DFT results

W2CoB2 (space group Immm) | r2SCAN, at 300 K with vibrations | vibrationally corrected r²SCAN volume at 300 K: 10.24 Å^3/atom; vs observed: volume 10.26 Å³/atom (diffraction)
Co$_2$FeSi (space group Fm$\bar{3}$m) | r2SCAN, at 300 K with vibrations | vibrationally corrected r²SCAN volume at 300 K: 11.08 Å^3/atom